First-principles data

[BEEF-vdW] monoclinic Ga3AlSeTe2S3 [Cm, monoclinic]: density of states within about 0.4 eV of the Fermi energy = 0.076 states/eV per atom
[DFT-r2SCAN] hexagonal Sr2AgGa3 [P-6m2, hexagonal]: c-axis resistivity scaling figure of merit (ρ_0λ) = 13.45 10⁻¹⁶ Ω m²
[LAK] orthorhombic HfW3B4 [Pmm2, orthorhombic] (remark: doubtful: it includes the strain energy of another functional's geometry): formation energy per atom = -0.46 eV atom⁻¹
[DFT-r2SCAN] wurtzite zinc telluride [P63mc, hexagonal], +3.38% shear strain between [0001] and [1-100]: lattice thermal conductivity at 300 K, averaged over x, y and z = 14.79 W/(m·K), 300 K lattice thermal conductivity (LTC) transverse to the c axis = 15.04 W/(m·K), c-axis κ_lat at 300 K = 14.29 W/(m·K), isotropic average of the lattice thermal conductivity tensor at 300 K in the absence of isotopic disorder = 15.32 W/(m·K); vs observed: unstrained ZnTe (F-43m): thermal conductivity = 18 W/(m K) (300 K), thermal conductivity = 0.18 W/(cm K) (300 K, lattice part); unstrained ZnTe (cubic, F-43m): thermal conductivity = 0.18 W/(cm K) (300 K)